Computed values

BiCu₇K₄₀O₁₆Se₈ in Imm2
functional: HSEsol
calculated band-gap energy: 1.43 eV

ordered In₀.₅Ga₀.₅F₃ in R3̄
functional: r²SCAN+rVV10
calculated band-gap energy: 5.53 eV

Al₂FO₅Sb in Pnma
functional: DD-r²SCANH with spin-orbit coupling
calculated band-gap energy: 6.33 eV

Au2Ti6N5 in R-3m
functional: DFT (r2SCAN)
calculated band-gap energy: 0.00 eV

CsRbBa3RhTa3O13 in Cmcm
functional: hybrid DFT (HSE06)
calculated band-gap energy: 2.61 eV

RbNbSe2 in Pnma
functional: r²SCAN+rVV10
calculated band-gap energy: 0.43 eV

O₃SrTe in P2₁/c
functional: DD-r²SCANH with spin-orbit coupling
calculated band-gap energy: 6.24 eV

Al₄As₆Ga₅P₂Sb in Imm2
functional: hybrid DFT (HSE06)
calculated band-gap energy: 1.15 eV

CaO₃S in P6₃
functional: DFT (r2SCAN)
calculated band-gap energy: 3.34 eV

Bi₂O₄Sr in P4₂/mbc
functional: hybrid DFT (HSE06)
calculated band-gap energy: 3.68 eV

Ba₂P in Fm3̄m
functional: r²SCAN+rVV10
calculated band-gap energy: 0.00 eV

Ag₃AuO₂₄Ru₂S₆ in C2/m
functional: DFT (r2SCAN)
calculated band-gap energy: 0.00 eV

KMgBi in P63/mmc
functional: hybrid DFT (HSE06)
calculated band-gap energy: 0.67 eV
observed: KMgBi (P4/nmm): band gap = 0.02 eV (single crystal, 5.2 K, scanning tunnelling spectroscopy)

Sn3MoTe3O2F16 in C2
functional: hybrid DFT (HSE06)
calculated band-gap energy: 2.76 eV

CdO₇WY₂ in Cmcm
functional: DFT (r2SCAN)
calculated band-gap energy: 1.89 eV

K2ZnS2 in Ibam
functional: hybrid DFT (HSE06)
calculated band-gap energy: 3.73 eV
observed: band gap = 3.9 eV (powder, diffuse reflectance)

N₂Zr₃ in R3̄c
functional: DFT (r2SCAN)
calculated band-gap energy: 0.00 eV

In₂RbTe₄ in P1̄
functional: hybrid DFT (HSE06)
calculated band-gap energy: 1.48 eV

Ca7AgGe7(PF6)F42 in R3
functional: hybrid DFT (HSE06)
calculated band-gap energy: 5.08 eV

Li₂N₂Si in I4̄2d
functional: hybrid DFT (HSE06)
calculated band-gap energy: 5.06 eV

SrPoO3 in P212121
functional: hybrid DFT (HSE06)
calculated band-gap energy: 3.40 eV

CaMgS2 in I41/amd
functional: hybrid DFT (HSE06)
calculated band-gap energy: 3.93 eV

AlC₂Ti₃ MAX phase
functional: hybrid DFT (HSE06)
calculated band-gap energy: 0.00 eV
observed: band gap = 0 eV (MAX phase, a metal, no gap)

ordered In₂Se₂.₅S₀.₅ in Imma
functional: hybrid DFT (HSE06)
calculated band-gap energy: 1.13 eV

BrCs₆F₃₅NbTa₅ in P1
functional: r²SCAN+rVV10
calculated band-gap energy: 4.04 eV

AcAu₂ in P6/mmm
functional: r²SCAN+rVV10
calculated band-gap energy: 0.00 eV

anhydrite (CaSO4) in Cmcm
functional: HSEsol
calculated band-gap energy: 8.14 eV

CdAl12Sn5O24 in Pm
functional: r²SCANh
calculated band-gap energy: 4.18 eV

SnHPO3 in R3
functional: hybrid DFT (HSE06)
calculated band-gap energy: 5.08 eV

LiSiSm in Pnma
functional: vdW-DF-cx
remark: 4f levels left out
calculated band-gap energy: 0.00 eV

BGeLiO₅Zn in Pbam
functional: DFT (r2SCAN)
calculated band-gap energy: 3.67 eV

In3TaS4 in I-43m
functional: hybrid DFT (HSE06)
calculated band-gap energy: 2.70 eV